YbCd6 (I23): theory against experiment

Volume. Calculations give 21.81 Å³/atom with GGA-PBEsol, 22.06 Å³/atom with r²SCAN+rVV10, 24.9 Å³/atom with RPBE, 21.82 Å³/atom with revPBE+D3, 20.77 Å³/atom with LDA, 22.25 Å³/atom with r²SCAN+D4, 22.8 Å³/atom with r²SCAN0, 22.58 Å³/atom with r²SCAN, 25.91 Å³/atom with BLYP, 22.25 Å³/atom with HSEsol, 23.54 Å³/atom with GGA-PBE, 22 Å³/atom with r²SCAN+D3, 23.31 Å³/atom with PBE0 and 23.46 Å³/atom with HSE. Measurements give 22.76 Å³/atom (diffraction).

Lattice constant a. Calculations give 15.48 Å with r²SCAN+rVV10, 15.81 Å with GGA-PBE, 15.42 Å with GGA-PBEsol, 15.52 Å with r²SCAN+D4, 15.6 Å with r²SCAN, 15.76 Å with PBE0, 15.65 Å with r²SCAN0, 15.5 Å with PBE+D3, 15.8 Å with HSE, 15.62 Å with r²SCANh, 15.39 Å with HSE06+D3, 15.17 Å with LDA, 16.33 Å with BLYP and 15.42 Å with revPBE+D3. In the lab it is 15.638 Å (diffraction).